vdW-DF3-opt2 predicts that Ba2ZrS4 (space group I4/mmm) has a length of lattice vector a of 4.946 angstrom and a c-axis length of 15.694 angstrom. Experiment gives Ba2ZrS4 (I4/mmm) a = 4.854, c = 15.911 Å (single crystal, 100 K, single-crystal X-ray diffraction).

HSE06+D3 predicts that D022 titanium trialuminide (space group I4/mmm, no. 139) has a length of lattice vector a of 3.754 angstrom and a c-axis length of 8.442 angstrom. When it is measured, a = 3.854, c = 8.584 Å (DO22, powder diffraction).

BEEF-vdW gives TaMn₂ (space group P6₃/mmc, no. 194) a length of lattice vector a of 4.829 angstrom and a c-axis length of 7.953 angstrom. Measurements on it find a = 4.87, c = 7.96 Å (C14).

OFR2 gives HgCdSBr (space group Cmmm, no. 65) a length of lattice vector a of 9.499 angstrom, a cell parameter along the b axis of 16.563 angstrom and a c-axis length of 5.431 angstrom.

HSE06 predicts that pyrochlore Cd₂Re₂O₇ has a length of lattice vector a of 10.212 angstrom. Measurements on it find a = 10.236 Å (phase I, cubic pyrochlore, 250 K, diffraction).

HSE06+D3 predicts that Li (space group Im-3m) has a length of lattice vector a of 3.320 angstrom. In the lab, Li (Im-3m) shows a = 3.51 Å.

optB88-vdW predicts that 3R-silver indium oxide has a length of lattice vector a of 3.314 angstrom and a c-axis length of 19.068 angstrom. Measurements on AgInO2 (R-3m) find a = 3.276, c = 18.875 Å (3-layer polytype, powder X-ray diffraction).

optB88-vdW gives Cs2HgSn3S8 (space group P212121) a length of lattice vector a of 7.720 angstrom, a cell parameter along the b axis of 12.230 angstrom and a c-axis length of 18.148 angstrom. Experiment gives Cs2HgSn3S8 (P212121) a = 7.667, b = 12.341, c = 17.901 Å (293 K, diffraction, on the paper's own axes).

revPBE gives Na₂In₂GeS₆ (space group Cc, no. 9) a length of lattice vector a of 12.430 angstrom, a cell parameter along the b axis of 8.223 angstrom, a c-axis length of 12.724 angstrom and a crystallographic angle β of 107.99 °. Experimentally, Na2In2GeS6 (Cc) has a = 12.165, b = 7.821, c = 12.236 Å (single crystal, 293 K, single-crystal X-ray diffraction, on the paper's own axes).

r2SCAN gives Th3Si2 (space group P4/mbm) a length of lattice vector a of 7.860 angstrom and a c-axis length of 4.168 angstrom. In the lab, Th3Si2 (P4/mbm) shows a = 7.841, c = 4.166 Å (tetragonal).

HSE06 gives mercury indium sulfide (space group Fd3̄m, no. 227) a length of lattice vector a of 10.926 angstrom. Experiment gives it a = 10.812 Å (spinel).

B3LYP gives wurtzite aluminum nitride (space group P6₃mc, no. 186) a length of lattice vector a of 3.116 angstrom and a c-axis length of 5.001 angstrom. Experimentally, AlN (P63mc) has a = 3.11, c = 4.98 Å (wurtzite).